Na2CoSe2O8 (#15) by PBE+U => lattice constant a 10.41 Å, lattice constant b 8.544 Å, lattice constant c 9.535 Å, β of the conventional cell 119.7 °
hafnium zirconium nitride (HfZrN2) (#123) by SevenNet-0 (machine-learned potential) => elastic constant C44 73.30 GPa, Poisson's ratio (Hill average) 0.337, longitudinal speed of sound in a polycrystal 6.241 km/s, transverse speed of sound in a polycrystal 3.093 km/s, elastic Debye temperature 451.5 K
Co2Te3O8 (C2/c) by PBEsol => net magnetic moment 0.46 μB per atom
MnP-type nickel monosilicide, external pressure of 10 GPa by PBEsol (remark: without LO-TO splitting) => highest zone-center phonon frequency 434 cm⁻¹ [lab value: NiSi (Pnma): highest zone-centre phonon 398 cm⁻¹ (film, Raman scattering at room temperature)]
Hg6PAs3 (#166) by LDA (remark: doubtful: it includes the strain energy of another functional's geometry) => formation energy 0.34 eV per atom
TaZrS3Te (P3m1), on the lattice of TaMoS3Te by LDA => density of states within about 0.2 eV of the Fermi level 0.707 states/eV per atom
Al2CS (#160), (0001) biaxial strain, ε = -3.6% by PBE (remark: without LO-TO splitting) => highest zone-center phonon frequency 732 cm⁻¹
Cd2SeTe (#160), (0001) biaxial strain, ε = +2.4% by PBE => lowest optical phonon at the zone centre (negative if imaginary) 32.02 cm⁻¹
GaB2N2P (Cm) by PET-OMat-S (machine-learned potential) => volume 13.4 Å³ per atom
hafnium platinum sulfide (HfPtS4) (#10) by PBE+D3(BJ) => lowest optical phonon at the zone centre (negative if imaginary) -83.96 cm⁻¹
Ta-Nb-W compound TaNbW2 (#10), (001) biaxial strain, ε = +2% by PBE => density of states within about 0.2 eV of the Fermi level 0.695 states/eV per atom
3C-silicon carbide by PBEsol => static dielectric constant 10.4 [lab value: static permittivity 9.7 (3C, 300 K)]
Cr-Ag-In compound Cr4Ag5In (#123) by PBE => volume 17.8 Å³ per atom
PtBi2 (P31m) by r2SCAN => volume 26.8 Å³ per atom [lab value: PtBi2 (Pa-3): volume 25.09 Å³/atom (diffraction)]
magnesium zirconium oxide (Mg2ZrO4) (#74), +2% uniaxial strain parallel to [010] by rigid-ion Morse (force field) => energy relative to the unstrained cell 3.300 meV/atom, uniaxial stress, positive in tension 4.397 GPa
SnSi3C2Ge2 (#8), (010) biaxial strain, ε = -1% by PBE => lattice constant a 16.15 Å, lattice constant b 3.067 Å, lattice constant c 5.251 Å, density 4.785 g/cm³, mean distance to the nearest neighbour 2.079 Å, shortest distance from Ge to its first shell of neighbours 2.476 Å